Computed values

According to r2SCAN, spinel Ni2CoO4 (space group Fd-3m) has a compression modulus of 211 GPa.
At the r2SCAN+rVV10 level, In2SbHSe2 (space group P2_1/m) (without spin polarization) shows an average volume per atom of 27.6 Å^3/atom.
According to HSE06, YScN2 (space group R-3m) has an average volume per atom of 12.9 Å^3/atom.
At the r2SCAN+rVV10 level, Y2Ti2O5S2 (space group I4/mmm) shows an average volume per atom of 14.7 Å^3/atom.
Experiment gives CrTe3 (P21/c) a band gap of 0.9 eV (monolayer, film, approximate, MBE-grown). At the r2SCAN+rVV10 level, chromium tritelluride (space group P2_1/c) shows a calculated energy band gap of 0.46 eV.
When HfSiO4 (I41/amd) is measured, the formation enthalpy is -2050 kJ/mol (powder, 298 K, drop solution calorimetry). At the SCAN level, hafnon (hafnium silicate) shows a formation energy per atom of -3.44 eV/atom.
According to r2SCAN, the (10-10) surface plane of TiReB (space group P-62m) (slab: large) has an E_ads(H) from r2SCAN of -1.25 eV, an E_ads(N) from r2SCAN of -2.24 eV and a difference in adsorption energies (H minus N) at the r²SCAN level of 0.985 eV.
At the r2SCAN+U level, Ag2CuFeO4 (space group P2/m) shows a formation energy per atom of -0.80 eV/atom.
According to the study of a defect (r2SCAN, along one configuration coordinate), Ag incorporated on the Hg sublattice (AgHg) in MgHgSi2As4 (space group I-4) has a full width at half maximum of the defect emission at room temperature of 0.18 eV.
According to r2SCAN, La27Pt17Ge (space group P1) has a compression modulus of 61 GPa.
As measured, Pt2Al3 (P-3m1) has a formation enthalpy of -475 kJ/mol, or -0.9846 eV/atom (quoted from the de Boer and Pretorius compilations). At the r2SCAN level, Pt2Al3 (space group P-3m1) shows a formation energy per atom of -1.08 eV/atom.
At the r2SCAN level, the (111) surface plane of CsCl-type MgPd (space group Pm-3m) shows a vacuum work function of 4.02 eV.
At the r2SCAN+rVV10 level, the (010) surface plane of SrAg2SiS4 (space group I222) shows a specific surface energy of 0.47 J/m².
According to r2SCAN, the (11-21) surface plane of ScMgNi (space group P-62m) (without spin polarization) has a specific surface energy of 1.19 J/m².
At the HSE06 with spin-orbit coupling where it matters, at 300 K level, rhombohedral Al4C3 (space group R-3m) shows a conduction-band DOS effective mass from HSE06 of 0.92 m_e.
According to r2SCAN, dilute-limit Zr incorporation in TiNbC2 (space group R-3m) has a solution energy of Zr relative to its pure element of -1.68 eV, a solution energy of Zr at the solubility limit of 0.38 eV and a change in crystal volume on incorporating a single zirconium impurity of 5.9 Å3.